First-principles data

compound & space group & functional & linear-response Néel temperature T$_{N}$ [K] & observed \\
\hline
PdCoK$_{2}$F$_{6}$ & P4/mbm, no. 127 & r²SCAN linear response, Monte Carlo & 442 & - \\
NiAs2O6 & P-31m & r²SCAN linear response, Monte Carlo & 31 & Néel temperature 30 K \\